formula; case; functional; average volume per atom [Å³/atom]; experiment
diamond (carbon); under 1.5 GPa pressure; r2SCAN+rVV10; 5.6; C (Fd-3m) at ambient pressure: volume = 5.67 Å³/atom (323 K, diffraction)